MnPt$_3$Se$_8$ [R$\bar{3}$m, #166] / r2SCAN+rVV10 / largest on-site spin moment (sphere-integrated) 3.27 Bohr magnetons
La$_4$Mg$_7$Ge$_6$ [C2/m, #12] / r²SCAN / Re ε$_r$ at 633 nm wavelength 8.8 / imaginary part of the dielectric function at 633 nm 21
TaPd$_8$ [I4/mmm, #139] / r²SCAN / Ta 5d contribution to N(E$_F$) in states per eV per Ta atom 0.32 / Pd 4d contribution to N(E$_F$) in states per eV per Pd atom 0.56
Pb$_4$ScTa$_3$O$_{13}$ [R3m, #160] / r2SCAN shifted to the HSE06 gap / direct optical absorption onset E$_{onset}$ at 1 μm⁻¹ 3.28 eV / computed absorption onset energy minus bandgap 0.59 eV / direct optical absorption onset E$_{onset}$ at 10 μm⁻¹ 4.23 eV / direct absorption coefficient at 589 nm 0.00 per μm / maximum theoretical PV efficiency for a 0.5-micrometer-thick absorber (direct absorption only) 1.8 %
Ba$_2$SnTaO$_6$ [I4/m, #87] / r²SCAN / spectral width of the hyperbolic regime 0.00 eV / mean imaginary part of the interband dielectric function from 800 to 2500 nm 0.04
C$_{26}$H$_{18}$Cl$_6$N$_2$O$_2$ [P$\bar{1}$, #2] / r2SCAN+rVV10 shifted to the HSE06 gap / refractive index extrapolated to infinite wavelength 1.92 / electronic dielectric constant 3.67 / real refractive index (589 nm) 2.11 / long-wavelength refractive-index anisotropy 0.650 / refractive-index anisotropy at 589 nm 1.042 / direct optical absorption onset E$_{onset}$ at 1 μm⁻¹ 2.77 eV
ScZr2Zn6 [P6/mmm] / r²SCAN / Sc 3d contribution to N(E$_F$) in states per eV per Sc atom 1.11 / Zr 4d contribution to N(E$_F$) in states per eV per Zr atom 1.24 / Zn 3d contribution to N(E$_F$) in states per eV per Zn atom 0.017
CaLa$_3$Co$_2$O$_8$ [Cm, #8] / HSE / computed minimum direct band gap 1.78 eV
IrZn$_2$ [I4/mmm, #139] / r²SCAN / optical absorption per unit volume of a small spherical particle in water between 400 and 700 nm 17 μm²/μm³ / optical absorption per unit volume of a small spherical particle in water between 700 and 1350 nm 6.2 μm²/μm³
Li$_7$Sn$_2$ [Cmmm, #65] / r²SCAN / ΔE$_f$ -0.4 eV per atom [observed: formation enthalpy = -360.9 kJ/mol (powder, calorimetry)]
Y2Co3Si [R-3m] / r²SCAN / magnetic moment per atom 0.5 Bohr magnetons per atom
C$_6$H$_8$MnN$_2$O$_4$S [Cmcm, #63] / r2SCAN+rVV10 / hole effective mass along the c axis 3.3 m0 / hole mass along the b-axis 11 m0 / hole effective mass along [100] 12 m0
alumina [Pbca, #61] / r²SCAN / electron DOS mass m$_{de}$ 0.40 m0 / effective density of states for electrons at T = 300 K 6.2e+18 per cm³ / energy separation to the next conduction band 0.86 eV / m$_h$* 2.7 m0 / valence band DOS mass 3.3 m0 / N$_V$ (300 K) 1.5e+20 per cm³
Cu$_6$ZnIn [Pmm2, #25] / r²SCAN / ΔE$_f$ 0.0 eV per atom
Ba6Sc2Ga4O15 [P2/c] / r²SCAN / principal component of the electric field gradient at the scandium site 4.52 ×10²¹ V/m² / EFG asymmetry parameter η at the Sc site 0.31 / abs(C$_Q$) for Sc 24.1 MHz / highest nuclear quadrupole resonance frequency of scandium 5.10 MHz
Ag5SnSe6 [C2/m] / r²SCAN / Ag 4d contribution to N(E$_F$) in states per eV per Ag atom 0.22 / Sn 5s contribution to N(E$_F$) in states per eV per Sn atom 0.046 / Sn 5p contribution to N(E$_F$) in states per eV per Sn atom 0.068 / Se 4p contribution to N(E$_F$) in states per eV per Se atom 0.62
Ni$_2$GaGe$_3$ [C222$_1$, #20] / r²SCAN / mean imaginary part of the interband dielectric function from 800 to 2500 nm 40
silver hexachlororhenate [R$\bar{3}$, #148] / r2SCAN+rVV10 / m$_h$* (ab plane) 2.3 m0 / hole effective mass along the c axis 2.3 m0
DyAg2In [Fm-3m] / r²SCAN / ΔE$_f$ -0.4 eV per atom
LaRhGa5 [P4/mmm] / r²SCAN / G 52.9 GPa / Young modulus 132 GPa / Poisson's ratio ν 0.24 / volumetric mass density 7.21 g/cm^3 / bulk modulus (K) 86.0 GPa / universal elastic anisotropy (A$_U$) 0.10
Y$_2$InSn [Amm2, #38] / r²SCAN / Y 4d contribution to N(E$_F$) in states per eV per Y atom 1.01 / In 5s contribution to N(E$_F$) in states per eV per In atom 0.011 / In 5p contribution to N(E$_F$) in states per eV per In atom 0.34 / Sn 5s contribution to N(E$_F$) in states per eV per Sn atom 0.008 / Sn 5p contribution to N(E$_F$) in states per eV per Sn atom 0.20
PdPt$_2$B$_2$ [Cc, #9] / r²SCAN / nearest-neighbour bond length d(Pt–B) 2.13 Å / nearest-neighbour bond length d(Pd–B) 2.18 Å
Na$_4$HgF$_7$ [Cm, #8] / HSE / computed band gap in one spin channel 4.51 eV
SrP$_3$ [C2/m, #12] / r²SCAN / b-axis electron effective mass 0.21 m0 / electron effective mass m$_e$* at 6° from the (001) normal 0.59 m0 / electron m* at 6° relative to the a axis 1.3 m0
MnTa$_2$(P$_2$O$_7$)$_3$ [P2$_1$/c, #14] / HSE / computed E$_{gap}$ 2.9 eV
Na2CeCl5 [No. 63] / HSE / computed E$_{gap}$ 4.7 eV
Mg$_6$NiCu [Amm2, #38] / r²SCAN / interband ε$_2$ at 3 eV 7.2 / interband ε$_2$ at 5 eV 1.9
K$_2$TlAsF$_6$ [P1, #1] / r²SCAN / Bader volume averaged over K sites 20.7 Å³ / Bader volume averaged over Tl sites 32.5 Å³ / Bader volume averaged over As sites 15.1 Å³ / Bader volume averaged over F sites 16.6 Å³
Bi$_2$Cu$_5$B$_4$O$_{14}$ [P$\bar{1}$, #2] / r2SCAN+U / Curie temperature T$_C$ 15 K / T$_{ord}$ (mean field) 46 K / Θ$_{CW}$ 11 K / spin wave (SW) bandwidth W$_{SW}$ 49 meV / spin wave stiffness D 103 meV Å² / exchange constant A 0.14 pJ/m
Pd$_4$Zn$_3$ [R$\bar{3}$, #148] / r²SCAN / V/N 14 Å³ per atom
CsYCoS$_3$ [Cmcm, #63] / r2SCAN+rVV10 / principal component of the electric field gradient at the cobalt site -2.24 ×10²¹ V/m² / EFG asymmetry parameter η at the Co site 0.99 / abs(C$_Q$) for Co 22.8 MHz / highest nuclear quadrupole resonance frequency of cobalt 4.36 MHz
RbThSe$_2$F [P2$_1$/m, #11] / r2SCAN+rVV10 / G 11.3 GPa / Young modulus 29.7 GPa / Poisson's ratio ν 0.31 / volumetric mass density 5.36 g/cm^3 / bulk modulus (K) 24.2 GPa / universal elastic anisotropy (A$_U$) 2.5